HSEsol run on Ba2BiInS5 (barium bismuth indium sulfide) [Cmc2_1] finished: computed minimum direct band gap = 2.76 eV
HSEsol run on SbSBr [Pnma] finished: computed minimum direct band gap = 2.46 eV; vs expt.: optical gap 2.2 eV (approximate, light absorption)
rVV10 run on rock-salt barium sulphide [Fm-3m] finished: computed minimum direct band gap = 2.20 eV; vs expt.: smallest direct gap 3.94 eV (NaCl type, single crystal, 2 K, direct gap at X point)
G₀W₀@HSE06 run on calcium tantalum oxynitride [Pmc2_1], geometry: r2SCAN finished: computed minimum direct band gap = 3.22 eV; vs expt.: CaTaO2N (orthorhombic perovskite, Pnma): band gap 2.4 eV (powder, diffuse reflectance)
B3LYP run on skutterudite cobalt triantimonide, geometry: r2SCAN finished: computed minimum direct band gap = 0.97 eV; vs expt.: band gap 0.23 eV (skutterudite)
CAM-B3LYP run on skutterudite iridium triantimonide, geometry: r2SCAN finished: computed minimum direct band gap = 2.75 eV
CAM-B3LYP run on monoclinic strontium chromate, geometry: r2SCAN finished: computed minimum direct band gap = 7.50 eV
B3LYP run on RbCoF3 [Pm-3m] finished: computed minimum direct band gap = 4.87 eV
G₀W₀@PBE run on orthorhombic dicalcium germanide, geometry: r2SCAN finished: computed minimum direct band gap = 0.85 eV
r²SCANh run on ZnSc2S4 [Fd-3m] finished: computed minimum direct band gap = 1.56 eV; vs expt.: band gap 2.07 eV (powder, diffuse reflectance)
revTPSS run on titanium(IV) chloride [P2_1/c] (remark: it relaxed far from the starting structure) finished: computed minimum direct band gap = 3.77 eV
r²SCAN+D3 run on 6H-B Ba3NiSb2O9 finished: computed minimum direct band gap = 1.21 eV
r²SCANh run on double perovskite Ba2CoWO6 finished: computed minimum direct band gap = 2.81 eV
optB88-vdW run on CsHoZnTe3 (cesium holmium zinc telluride) [Cmcm] (remark: 4f levels left out) finished: computed minimum direct band gap = 1.34 eV; vs expt.: band gap 2.12 eV (approximate value)
DFT (PBE) run on Rb2Cu2TiS4 (rubidium copper titanium sulfide) [P4_2/mcm] finished: computed minimum direct band gap = 1.89 eV
HSEsol run on cobalt phosphorus trisulfide [C2/m] finished: computed minimum direct band gap = 2.68 eV
SCAN run on Ba2V4Te3O18 [C2/c] finished: computed minimum direct band gap = 3.21 eV
DD-RSH-CAM with spin-orbit coupling run on alpha-bismuth tantalate, geometry: r2SCAN finished: computed minimum direct band gap = 5.01 eV; vs expt.: BiTaO4 (P-1): band gap 3.06 eV (powder, UV-vis diffuse reflectance)
PBE0 run on double perovskite strontium yttrium tantalate finished: computed minimum direct band gap = 6.32 eV; vs expt.: band gap 4.7 eV (powder, diffuse reflectance)
r²SCANh run on LiCa3OsO6 (lithium calcium osmium oxide) [R-3c] finished: computed minimum direct band gap = 2.46 eV
r²SCANh run on rock-salt BaSe [Fm-3m] finished: computed minimum direct band gap = 3.14 eV; vs expt.: smallest direct gap 3.66 eV (NaCl type, single crystal, 2 K, direct gap at X point)
HSE06 hybrid DFT run on potassium disilicate [Cc] finished: computed minimum direct band gap = 6.10 eV
HSEsol run on CrC6O6 [Pnma] finished: computed minimum direct band gap = 5.05 eV
B3LYP run on Cs3Cu2I5 (cesium copper iodide) [Pnma], lattice parameters and atomic positions from r2SCAN+rVV10 finished: computed minimum direct band gap = 4.20 eV; vs expt.: optical gap 4.25 eV (as the lowest-energy peak, at 10 K, by photoluminescence excitation spectroscopy, on a single crystal)